First-principles data

| formula | space group | case | theory | remark | result | lab value |
|---|---|---|---|---|---|---|
| Ti3Ni2Si3 | Cmcm | - | DFT-r2SCAN | - | atomic volume 14 Å3/atom | - |
| NaWO3 | P4/mbm | - | DFT-r2SCAN | - | atomic volume 12 Å3/atom | NaWO3 (Pm-3m): volume 11.50 Å³/atom (diffraction) |
| tetragonal Cd3GeTe4 | I-42m | - | r2SCAN+rVV10 | - | ρ_calc 5.39 g/cm3; cohesive energy (E_coh) 2.55 eV per atom | - |
| triclinic Sr2La3In2TaO12 | P-1 | - | DFT-r2SCAN | - | net spin moment 0.0 Bohr magnetons per atom | - |
| cubic BiO2 (bismuth oxide) | F-43m | - | DFT-r2SCAN | - | net spin moment 0.0 Bohr magnetons per atom | - |
| tetragonal W2Ru5BeB2 (tungsten ruthenium beryllium boride) | P4/mbm | - | DFT-r2SCAN | - | ρ_calc 12.70 g/cm3; decomposition energy (negative if stable) -63 meV atom⁻¹; cohesive energy (E_coh) 6.68 eV per atom; DOS at the Fermi level 0.32 per eV per atom | - |
| monoclinic HfTa2O7 (hafnium tantalum oxide) | Cm | interstitial He (He_i) | DFT-r2SCAN | - | He binding energy (one added atom) -0.09 eV; effective volume of one added helium atom 0.4 Å3; He-induced change in net cell magnetic moment (one atom added) 0.00 μ_B | - |
| tetragonal Bi4Ti3O12 | - | - | HSE06 with spin-orbit coupling where it matters, over all directions | - | electron effective mass 0.55 mₑ | - |
| monoclinic SrSiN2 | P2_1/c | - | DFT-r2SCAN | - | average surface energy of the equilibrium crystal shape 1.12 J m⁻²; Wulff area ratio A_{hkl}/A_total for the dominant form 43 %; flatness of the Wulff construction 2; elongation of the crystal's equilibrium form 1.16; sphericity (Wulff construction) 0.84; 5 nm particle formation energy -1.253 eV per atom | - |
| NaInGe2N4 | Pc | - | DFT-r2SCAN | - | atomic volume 13 Å3/atom | - |
| orthorhombic CdZnSeS | Pna2_1 | - | r2SCAN+rVV10 | - | G 22 GPa; modulus of elasticity in tension 60 GPa | - |
| monoclinic TlNb3O8 (thallium niobium oxide) | C2/m | (100) facet, against: water | band alignment (HSE06, as a correction to r2SCAN+rVV10) | - | energy difference EC − E(H⁺/H₂) at pH 7 (HSE06, vacuum scale) 0.88 eV; depth of the valence band edge below the water oxidation level at pH 7 with the HSE06 hybrid functional 1.20 eV; minimum HSE06 band-edge margin of the lowest-energy surface for straddling the water redox potentials at neutral pH 0.88 eV | - |
| orthorhombic Li6MgTe4 (lithium magnesium telluride) | Cmcm | - | r2SCAN+rVV10 | - | vertical energy gap from the conduction band edge to the next band up 0.49 eV; closest approach in energy of the top valence band to the next lower band around the VBM 0.00 eV; effective hole mass mh* along the direction of smallest mass 0.69 mₑ; mh* along the heaviest direction 1.33 mₑ; abs(Ev↑ − Ev↓) 0.00 eV; VB1–VB2 splitting at the VBM 0.00 eV | - |
| TlCuZn14S16 | P3m1 | - | r2SCANh | - | atomic volume 20 Å3/atom | - |
| trigonal TlAg13In7Ga7O28 | P3 | - | HSEsol | - | computed band gap 1.7 eV | - |
| Gd8RhTa7O32 | C2 | - | DFT-r2SCAN | the magnetic order is undecided | net spin moment 0.5 Bohr magnetons per atom | - |
| orthorhombic Cs3TaO4 (cesium tantalum oxide) | Pmmn | - | r2SCAN+rVV10 | - | heat of formation -2.5 eV per atom | - |
| monoclinic Sc2O3 (scandium oxide) | C2/m | - | DFT-r2SCAN | - | heat of formation -3.8 eV per atom | Sc2O3 (Ia-3): formation enthalpy -3.95 eV/atom (298 K) |
| rhombohedral Cs2Li2Ge4Ta2O15 | R32 | - | DFT-r2SCAN | - | heat of formation -2.3 eV per atom | - |
| orthorhombic TlGaO2 (thallium gallium oxide) | Ima2 | - | DFT-HSE06 | - | computed Eg (direct) 3.39 eV; computed band gap including spin-orbit coupling 3.06 eV | - |
| tetragonal NaBa7MnMo7O32 | P-4 | (001) facet | r2SCAN+rVV10 | from the mean of two faces 0.4 eV apart | VBM depth below vacuum (semi-local functional) 7.40 eV; depth of the conduction band minimum below the vacuum level in semilocal DFT 5.83 eV | - |
| monoclinic Li2Mg(CO3)2·2H2O | P2_1/c | - | r2SCAN+rVV10 | - | atomic volume 9 Å3/atom | - |
| B3 BeSe | - | - | RPA on RPBE's orbitals, for r2SCAN+rVV10's lowest face | - | γ_RPA 0.70 J m⁻² | - |
| srilankite ZrTi2O6 | - | - | DFT-r2SCAN | - | computed band gap 3.6 eV | - |